Computed values

## Li4AlTaO6 [Amm2], (010) surface, 10.3 Å film
vdW-DF-C09 results
ionization potential (IP): 5.19 eV

## beta-cristobalite SiO2 [I-42d], (110) surface, 7.1 Å film
HSEsol results
ionization potential (IP): 9.39 eV
measured: SiO2 (amorphous): ionisation energy 9.4 eV

## K₄NaCl₅ (11-20) surface [R-3m], 8.8 Å thick layer
WC results
ionization potential (IP): 5.58 eV

## Hf6S10TeSe, sheet
HSE06 results
ionization potential (IP): 6.18 eV

## ZrPtS₂Se₂ [Pm], atomically thin sheet, 2L
MS2 results
remark: doubtful
ionization potential (IP): 5.40 eV

## Ga₂AlPAs₂ (010) surface [Imm2], 8.0 Å thick layer
PBEsol results
ionization potential (IP): 5.20 eV

## tetragonal perovskite SrHfO₃ (100) surface, 5.7 Å thick layer
PBEsol results
ionization potential (IP): 5.36 eV

## wurtzite HgS [P63mc], (10-10) surface, 14.4 Å film
r2SCAN+D4 results
ionization potential (IP): 5.74 eV
measured: HgS (phase not stated): ionisation energy 5.9 eV (photoelectric threshold)

## BaAg2TiSe4 [I222], (001) surface, 4.2 Å film
PBEsol results
ionization potential (IP): 5.63 eV

## rhombohedral MoS₂, atomically thin sheet, 3L
PBE+D3(BJ) results
remark: doubtful
ionization potential (IP): 5.32 eV
measured: MoS2 (2H monolayer, P63/mmc): ionisation energy 6.02 eV (monolayer, UPS)

## w-BN (11-20) surface [P6₃mc], 6.4 Å thick layer
PBE results
ionization potential (IP): 6.47 eV

## Sc2O3 [R-3c], (10-11) surface, 8.9 Å film
PBE results
ionization potential (IP): 5.72 eV